According to HSE06, ThSi2-type YSi2 has a ΔHf of -0.6 eV per atom.
According to MACE-MPA-0 (machine-learned potential), Ta2NiRh (P2/m) (2 + 2 superlattice) has a ΔHf of -0.3 eV per atom.
At the HSE06 level, Pt3Pd3Nb2 (Pmmn) (superlattice with 2/2 periodicity) shows a ΔHf of -0.7 eV per atom.
At the PET-OMat-S (machine-learned potential) level, CoW (Pmma) shows a ΔHf of 0.1 eV per atom.
According to PET-OMat-S (machine-learned potential), GaPt2Zr (P6_3/mmc) has a ΔHf of -1.0 eV per atom.
According to MS-B86bl, Ni4CoNb (F-43m) (remark: doubtful: it includes the strain energy of another functional's geometry) has a ΔHf of -0.2 eV per atom.
According to MACE-MPA-0 (machine-learned potential), Ni2TiSi2 (I4/mmm) has a ΔHf of -0.7 eV per atom.
According to rVV10, CdI2-type GeS2 has a ΔHf of -0.3 eV per atom. Experimentally, GeS2 (P21/c) has a formation enthalpy of -125 kJ/mol (at 298 K, by fluorine bomb calorimetry).
According to PBEsol, Cu2YLiP2 (P-3m1) has a ΔHf of -0.9 eV per atom.
At the r2SCAN level, ZnMn4Hf (F-43m) (remark: doubtful: a missing or small moment may come from starting with too little spin, or none) shows a ΔHf of 0.2 eV per atom.
According to r2SCAN, ordered Ba0.5Sr0.5Se0.25S0.25Te0.5 (Pm) (superlattice with 2/2 periodicity) has a ΔHf of -2.2 eV per atom.
At the PET-MAD-S 1.6 (machine-learned potential) level, a sheet of NbS2H (remark: doubtful: it includes the strain energy of another functional's geometry) shows a ΔHf of -0.9 eV per atom.
According to PET-OMAD-S (machine-learned potential), AuAgV (C2/m) (superlattice with 2/2 periodicity) has a ΔHf of 0.1 eV per atom.
According to MS0, ZnHf2N (R-3m) (remark: doubtful: it includes the strain energy of another functional's geometry) has a ΔHf of -1.0 eV per atom.
At the r2SCAN+SOC level, In4AuRh (P4/mmm) shows a ΔHf of -0.4 eV per atom.
At the MACE-MPA-0 (machine-learned potential) level, Cu3Co3Pt2 (R-3m) (superlattice with 1/1 periodicity) shows a ΔHf of 0.0 eV per atom.
At the HSE06 level, Mo2SiP (P2_1/c) (superlattice with 2/2 periodicity) shows a ΔHf of -0.4 eV per atom.
At the MS-B86bl level, Cu2Pd3Mg (P-3m1) (remark: doubtful: it includes the strain energy of another functional's geometry) shows a ΔHf of -0.4 eV per atom.
According to r2SCAN, AuAgC2O6 (R32) (superlattice with 2/2 periodicity) has a ΔHf of -0.8 eV per atom.
According to LDA, Cr2As (Fm-3m) (remark: not the ground state) has a ΔHf of 0.4 eV per atom.
At the PBEsol level, ordered LaTa0.5Nb0.5O4 (Cm) (superlattice with 1/1 periodicity) shows a ΔHf of -3.3 eV per atom.
At the PBEsol level, Au2WTaZr4 (P4/mmm) (superlattice with 1/1 periodicity) shows a ΔHf of -0.3 eV per atom.
According to r2SCAN, A15 Cr3Ge has a ΔHf of 0.1 eV per atom.
At the PBEsol level, Nb3Hf3Si2 (R-3) (superlattice with 2/2 periodicity) shows a ΔHf of -0.3 eV per atom.
At the r2SCAN level, SnCaSrBaO (Pmm2) (superlattice with 2/2 periodicity) shows a ΔHf of -1.7 eV per atom.
At the RPA@r2SCAN level, cubic perovskite BaNbO3 (Pm-3m) shows a ΔHf of -3.1 eV per atom.
According to rev-vdW-DF2, ordered W0.5Mo0.5AsBr (P3m1) has a ΔHf of -0.2 eV per atom.
At the LDA level, AuPdV (Pmmn) (superlattice with 2/2 periodicity) (remark: doubtful: it includes the strain energy of another functional's geometry) shows a ΔHf of -0.2 eV per atom.
At the SevenNet-0 (machine-learned potential) level, tetragonal YNbO4 (I41/a) shows a ΔHf of -3.1 eV per atom.
At the r2SCAN level, BeMgCa2Sb2H2 (P3m1) (superlattice with 1/1 periodicity) shows a ΔHf of -0.6 eV per atom.
According to mBEEF, HfZrFe7 (Cm) (1 + 1 superlattice) (remark: doubtful: it includes the strain energy of another functional's geometry) has a ΔHf of -0.2 eV per atom.
According to AM05, Hf2Ta2WRu (Pmm2) (2 + 2 superlattice) (remark: doubtful: it includes the strain energy of another functional's geometry) has a ΔHf of -0.2 eV per atom.